AgInTe2 (P-4m2) by r²SCAN => mean atomic volume 34.0 Å3/atom [measured: AgInTe2 (I-42d): volume 33.02 Å³/atom (diffraction)]
AuCu2Sn (Amm2) by PW91 => formation energy from the elements 0.04 eV/atom
Ta2Co3Sb4 (P6_3/mmc) by GGA-PBE => a-axis length 8.772 angstrom, length of lattice vector c 5.435 angstrom
alpha-LiAlO2, uniaxially strained by +2.4% along [1-100] by CHGNet 0.3.0+D3(BJ) (machine-learned potential) => minimum optical phonon frequency ω_min at the Γ point (imaginary modes negative) 230.6 cm^-1
LaScAl2O6 (P4/mmm), lattice fixed to that of LaLuAl2O6 by GGA-PBE => mean distance to the closest neighbouring atom 2.008 angstrom, average Sc-site bond length (12 nearest neighbors) 2.609 angstrom
WVSi2 (Pmc2_1) by GGA-PBE => formation energy from the elements -0.23 eV/atom
WPtS4 (P2/m), at 1 GPa by r2SCAN+rVV10 => longest W–neighbour distance in the first coordination sphere 2.424 angstrom, relative volume change -2.502 %
BaAl2HfO6 (Imm2) by GGA-PBE => hole effective mass (harmonic mean over directions) 1.191 m_0
InScO3 (P3m1) by GW (G0W0 from PBE) => calculated band gap 2.06 eV
Ag2PdH4 (I4/mmm), lattice fixed to that of K2PdH4 by GGA-PBE => calculated band gap 0.25 eV
KYSn2O6 (Amm2), at 7.5 gigapascals by GLLB-SC => hole effective mass (harmonic mean over directions) 1.813 m_0
Pr2Mn9B2C4 (P6/mmm) by GGA-PBE => a-axis length 5.337 angstrom, length of lattice vector c 8.122 angstrom
Li2TaNbO6 (C2) by GGA-PBE => formation energy from the elements -2.63 eV/atom
B1 SrTe, (001) plane strained biaxially by -0.8% by PBEsol+SOC (remark: doubtful) => electron band mass 0.33 m_0
SiO2 (Fddd), uniaxially strained by +1.2% along [001] by non-SCC DFTB (tight binding) => mean atomic volume 13.1 Å3/atom [measured: unstrained SiO2 (P3121): volume 12.56 Å³/atom (diffraction)]
CuAlCr2Te6 (R3) by MACE-MPA-0 (machine-learned potential) (remark: without LO-TO splitting) => highest Γ-point phonon frequency 203 cm^-1